Computed values

PET-MAD-S 1.6+D3(BJ) (machine-learned potential) gives BiPTe2S (space group P2/m) a cell volume per atom of 28 Å³/atom.

AM05 predicts that ilmenite-type LN has a cell volume per atom of 11 Å³/atom. When LiNbO3 (R-3) is measured, the volume is 11.26 Å³/atom (diffraction).

HSE06 hybrid DFT gives Al5P3Sb2 (space group R3m) (-1.5% biaxial strain in the (10-10) plane) a cell volume per atom of 23 Å³/atom.

HISS gives In5GaAs2Sb4 (space group C2) (+4.5% equibiaxial strain in (001)) a cell volume per atom of 33 Å³/atom.

vdW-DF-C09 gives iridium trifluoride (space group R-3c) a cell volume per atom of 12 Å³/atom. In the lab, it shows a volume of 12.13 Å³/atom (diffraction).

r2SCAN+D3(BJ)-ATM gives MgHf2In3 (space group P4/mmm) a cell volume per atom of 21 Å³/atom.

r2SCAN meta-GGA gives Li2BeZnSb2 (space group P-4m2) a cell volume per atom of 20 Å³/atom.

GGA-PBEsol predicts that Rb3Sc3Te4Se2 (space group C2/m) has a cell volume per atom of 31 Å³/atom.